Simulation summary

With PET-OMat-S (machine-learned potential), we obtain for A-site-ordered perovskite Co2LaBaO6 a volume of 12.1 Å³/atom.

With PBE, we obtain for orthorhombic FeSbAs (Pmn21, No. 31) (+1% biaxial strain in (001), no Poisson relaxation) a strain energy of 3.161 meV per atom and a half-trace of the in-plane stress tensor (compression negative) of 2.873 GPa.

Calculations on monoclinic VTaO5 (Pm, No. 6) (under an applied pressure of 1.5 GPa) with PBEsol yield a maximum first-shell O–neighbour separation r_max of 2.123 Å and a ΔV/V of -1.657 %.

Calculations on monoclinic Zn2Be3Mg3S8 (C2/m, No. 12) (under an applied pressure of 4 GPa) with HSE06@PBE yield a computed E_gap of 1.90 eV.

With PET-OMAD-S (machine-learned potential), we obtain for Ge9Si (R3m) (-1.2% biaxial strain in the (0001) plane) a strain energy of 3.202 meV per atom and a half-trace of the in-plane stress tensor (compression negative) of -1.925 GPa.

Calculations on orthorhombic TaHf5N6 (Amm2, No. 38) (-1.6% isotropic strain within the (001) plane) with PBE yield a volume of 11.2 Å³/atom.

With PBE, we obtain for wurtzite LiBr (remark: without LO-TO splitting) a highest-frequency Γ mode without LO–TO splitting of 324 cm-1. Experimentally, LiBr (Fm-3m) has a highest zone-centre phonon of 171 cm⁻¹ (film, 295 K, far-infrared transmission minimum).

With PBEsol, we obtain for hexagonal CdNi4Ge (P-6m2, No. 187) a formation energy per atom of -0.06 eV per atom.

With PET-OMat-S (machine-learned potential), we obtain for layered hexagonal AlN (P63/mmc) a G_VRH of 119.3 GPa, a VRH-averaged elastic modulus E of 298.3 GPa, a relative energy vs. the wurtzite polymorph of 114.6 meV per atom, a polycrystalline Poisson's ratio ν (Hill average) of 0.251, a longitudinal wave velocity of the polycrystalline aggregate of 10.22 km/s and a vt (polycrystal) of 5.897 km/s. Experimentally, AlN (P63mc) has a shear modulus of 137 GPa (ceramic, 298 K), a Young's modulus of 308 GPa (298 K), a Poisson's ratio of 0.234 (polycrystal, ultrasonic) and a longitudinal speed of sound of 10.73 km/s (ceramic, sample density 3.254 g/cm3). Experimentally, AlN (wurtzite, P63mc) has a transverse speed of sound of 6333 m/s, or 6.333 km/s.

Calculations on tetragonal K2Ca2AsBi (P4mm, No. 99) with PBE yield a theoretical density of 3.240 g/cm^3, a mean nearest-neighbour (NN) spacing of 3.203 Å, a lattice parameter a of 5.268 Å, a c of 8.168 Å and an average distance from the Bi site to its 5 nearest neighbors of 3.263 Å.

Calculations on trigonal AlBN2 (P3m1, No. 156) (-3% biaxial strain in (0001), no Poisson relaxation) with PET-OMAD-S (machine-learned potential) yield a strain energy of 30.44 meV per atom and a half-trace of the in-plane stress tensor (compression negative) of -21.21 GPa.

With Stillinger-Weber (force field), we obtain for Hg2Zn3SeTe4 (Imm2) (+1.5% biaxial strain in the (001) plane) a strain energy of 2.466 meV per atom and a half-trace of the in-plane stress tensor (compression negative) of 0.915 GPa.

Calculations on tetragonal CdPtSeTe (P4/mmm, No. 123) with PBEsol (remark: without LO-TO splitting) yield a highest-frequency Γ mode without LO–TO splitting of 179 cm-1.

With SCAN, we obtain for La2AlTaO7 (Cmmm) a computed Eg (direct) of 1.192 eV.

Calculations on orthorhombic SnTiSi2O8 (Immm, No. 71) with PBE (remark: without LO-TO splitting) yield a highest-frequency Γ mode without LO–TO splitting of 812 cm-1.

Calculations on trigonal ReMo2ZrS8 (P3m1, No. 156) (-2.4% isotropic strain within the (0001) plane) with GFN1-xTB (tight binding) (remark: doubtful: it relaxed to a cell whose proportions differ from the given one's by over 8%) yield a N(E) within ~0.4 eV of EF of 0.263 states/eV per atom, a strain energy of 13.12 meV per atom and a half-trace of the in-plane stress tensor (compression negative) of -4.863 GPa.

Calculations on orthorhombic Ag3Au (Cmmm, No. 65) (uniaxial strain ε = +3% along [001]) with WC yield a N(E) within ~0.2 eV of EF of 0.282 states/eV per atom.

Calculations on θ-Al2O3 (under an applied pressure of 2.5 GPa) with optB88-vdW yield an effective mass of electrons of 0.39 m_e.

Calculations on orthorhombic MoReO6 (Cmmm, No. 65) with PBE (remark: doubtful) yield a formation energy per atom of -1.76 eV per atom.

Calculations on α-Bi2SeO5 (Aem2) (-1.5% biaxial strain in the (100) plane) with r2SCAN+D4 yield a directional harmonic mean hole mass ⟨1/mh*⟩⁻¹ of 1.803 m_e.

With PET-MAD-S 1.6 (machine-learned potential), we obtain for tetragonal WIn2O6 (P42/mnm, No. 136) (+1% isotropic strain within the (001) plane) (remark: without LO-TO splitting) a highest-frequency Γ mode without LO–TO splitting of 836 cm-1.

With revPBE, we obtain for Ge3Si3N8 (Pm) (+2.25% biaxial strain in the (001) plane) an effective mass of electrons of 0.41 m_e.

With PBEsol, we obtain for trigonal Ga2InN3 (P3m1, No. 156) a formation energy per atom of -0.35 eV per atom.

Calculations on orthorhombic B3P2Sb (Cmc21, No. 36) with HSE06 yield a computed E_gap of 1.16 eV.